rock-salt ZrC in Fm-3m / MS-B86bl / formation energy from the elements -0.93 eV per atom [observed: formation enthalpy = -44 kcal/mol, or -0.954 eV/atom (NaCl type, 298 K)]
BaTiP2O8 in P-3m1, No. 164 / DFT (PBEsol) / V/N 14.0 Å^3/atom
Zr-Rh-Cu compound ZrRh2Cu in P4/mmm, No. 123 / DFT (PBEsol) / bulk modulus K 207 GPa
Ti-W-Co compound Ti4WCo3 in P4/mmm, No. 123 / HSE12 (remark: without LO-TO splitting) / maximum zone-center phonon frequency (no LO-TO splitting) 324 cm⁻¹
ordered Ga0.5Al0.5Sb in R3m, No. 160 / DFT (PBEsol) (remark: without LO-TO splitting) / maximum zone-center phonon frequency (no LO-TO splitting) 322 cm⁻¹
Mg-Al-In compound MgAlIn2 in I-4m2, No. 119, under biaxial strain of +3% in the (001) plane, other dimensions fixed / hybrid DFT (HSE06) / calculated VBM–CBM gap 0.00 eV
BaSi6N8O in Imm2, at 9 GPa / DFT (r2SCAN) / maximum distance from Ba to its first-shell neighbors 2.778 angstrom / change in cell volume -4.598 %
Co4AlInGaGe in Pmm2, No. 25 / optB86b-vdW (remark: doubtful: it includes the strain energy of another functional's geometry) / formation energy from the elements -0.18 eV per atom
HfPtCuIn in F-43m / DFT (r2SCAN) / formation energy from the elements -0.63 eV per atom
SrO3 in Aea2 / vdW-DF3-opt2 / V/N 14.2 Å^3/atom
Cr-Mn-Pt compound CrMn2Pt in P4/mmm, No. 123 / TM (remark: doubtful) / V/N 13.5 Å^3/atom
Co-Ni-Al compound CoNi4Al5 in P4/mmm, No. 123 / DFT (PBEsol) / electrical resistivity at 300 K 7.8 uOhm cm
Cu2HgSnSe2Te2 in Fmm2, No. 42 / PBEsol+D3(BJ) / electronic DOS in a window of about ±0.2 eV centered on the Fermi energy 0.109 states/eV per atom
ZrNi2Si2 in I4/mmm / LDA (VWN) / electronic DOS in a window of about ±0.2 eV centered on the Fermi energy 0.578 states/eV per atom
Ba2Sc2Ag2SeS5 in Cm, No. 8 / r²SCAN+SOC / calculated smallest direct gap 0.937 eV
Fe2Ni2Tl in R-3m / SevenNet-0 (machine-learned potential) / bulk modulus K 104 GPa
Lu-Ru-Zn compound LuRuZn2 in I4/mmm, No. 139 / OFR2 / electronic DOS in a window of about ±0.2 eV centered on the Fermi energy 0.385 states/eV per atom / Fermi velocity averaged over the Fermi surface 5.981 10⁵ m/s
Pb3SnSe3Te in R3m, No. 160, (0001) in-plane biaxial strain of -1% / PET-OMat-S (machine-learned potential) / lowest zone-centre optic mode frequency (negative when imaginary) 19.85 cm⁻¹
Bi2Sb2S3Se3 in R3m, No. 160 / DFT-LDA (remark: doubtful: it includes the strain energy of another functional's geometry) / formation energy from the elements -0.32 eV per atom
Pb3S2Se in Cmcm, No. 63 / PET-OMAD-S (machine-learned potential) / bulk modulus K 52 GPa
Mo3SnS7Te in P3m1, No. 156 / rVV10 / electronic DOS in a window of about ±0.4 eV centered on the Fermi energy 0.116 states/eV per atom / arithmetic mean of the Voigt and Reuss shear moduli 24.31 GPa / aggregate Young's modulus Y (VRH) 63.05 GPa / C11 169.8 GPa / C12 51.42 GPa / C13 12.66 GPa
Lu4HfZrN6 (lutetium hafnium zirconium nitride) in C2/m, No. 12 / r²SCAN+SOC / electronic DOS in a window of about ±0.4 eV centered on the Fermi energy 0.169 states/eV per atom
AgCuHgPbSe4 in I-4, No. 82 / PET-OMAD-S (machine-learned potential) / bulk modulus K 52 GPa
HGaO2 in R3m, No. 160 / HLE17 / calculated smallest direct gap 4.867 eV [observed: HGaO2 (Pnma): band gap = 4.9 eV (nanostructure, UV-vis absorption)]
RbAgZnO2 (rubidium silver zinc oxide) in I4mm, No. 107 / r²SCAN+D3(BJ) / formation energy from the elements -0.85 eV per atom
anti-CdI2-type dititanium oxide, ε_[1-100] = +1%, uniaxial / PBEsol+DMFT / largest screened d-shell local moment in the paramagnetic phase 0.067 Bohr magnetons / max. instantaneous d moment 1.576 Bohr magnetons / quasi-particle mass in units of the bare band mass 1.223
ScZrSnN (scandium zirconium tin nitride) in P6_3mc, No. 186, with the lattice vectors of ScTiSnN / optB88-vdW / electronic DOS in a window of about ±0.2 eV centered on the Fermi energy 0.366 states/eV per atom
Rh-Al compound RhAl3 in P4/nmm, No. 129 / DFT (r2SCAN) / crystallographic density Dx 5.131 g/cm3 / mean nearest-neighbour distance 2.630 angstrom
ZnLaNi2As2 (zinc lanthanum nickel arsenide) in P-3m1, No. 164 / SevenNet-0 (machine-learned potential) / C44 31.10 GPa / VRH Poisson's ratio 0.413 / longitudinal sound speed in the polycrystalline material 4.170 km s⁻¹ / transverse wave speed cT in a polycrystalline solid 1.609 km s⁻¹ / Debye temperature derived from elastic moduli 210.9 K
Hf3NbCN3 in I4mm, No. 107 / DFT (PBEsol) / lowest zone-centre optic mode frequency (negative when imaginary) 125.2 cm⁻¹ / phonon resistivity ρph perpendicular to c at T = 300 K 15.63 uOhm cm / 300 K lattice-scattering resistivity along c 52.42 uOhm cm / electron-phonon coupling parameter 0.693 / mean free path of electrons at 300 K 5.160 nm
MgLaAg2Al in I-4m2 / vdW-DF3-opt2 / V/N 22.4 Å^3/atom
Li2TiF6 in P-31m / RPA@r²SCAN / formation energy from the elements -3.36 eV per atom